DFT results

* La2Th3Al3C [P6_3/mcm]: r2SCAN+rVV10 energy of formation -0.3 eV/atom
* YBr3 [R-3]: r2SCAN+rVV10 energy of formation -2.1 eV/atom; vs measured: formation enthalpy = -845.6 kJ/mol, or -2.191 eV/atom (298 K, solution calorimetry in 4 N HX)
* elpasolite Cs2KAlF6 [Fm-3m]: r²SCAN energy of formation -3.5 eV/atom
* Mo4Ni3Al5B4 [Pmm2]: r²SCAN energy of formation -0.5 eV/atom
* CsCuMgTe2 [P2/m]: r2SCAN+rVV10 energy of formation -0.9 eV/atom
* Sr2CoH6 [Fm-3m]: r²SCAN energy of formation -0.6 eV/atom
* Sn3TaS8 [P-3m1]: PBEsol energy of formation -0.5 eV/atom
* MnNiGe [F-43m]: r²SCAN energy of formation -0.2 eV/atom
* Ag3(SeO4)Cl [P-43m]: r²SCAN energy of formation -0.5 eV/atom
* SrGa7 [P4/mmm]: r²SCAN energy of formation -0.3 eV/atom
* CaAl2Ge2 [P-3m1]: r²SCAN energy of formation -0.5 eV/atom
* NaSbF4 [P2/c]: r²SCAN energy of formation -2.6 eV/atom
* Tl2TiS3 [P21/m]: r²SCAN energy of formation -1.0 eV/atom
* Y2PPo [R-3m]: r2SCAN+rVV10 energy of formation -1.6 eV/atom
* Na2CS3 [P-62m]: r²SCAN energy of formation -0.5 eV/atom
* RbICl4 [C2/c]: r2SCAN+rVV10 energy of formation -1.1 eV/atom